Calculated properties

Substitutional lithium on the zinc site in β-brass (ZnCu) (1/16 substitution) was studied in PBEsol, where its density of states within about 0.4 eV of the Fermi level equals 0.259 states/eV per atom. β-indium monoselenide was studied in HSE06@PBE, where its computed band gap equals 0.94 eV. In experiments on it, the band gap is 1.34 eV (12 K, photoluminescence).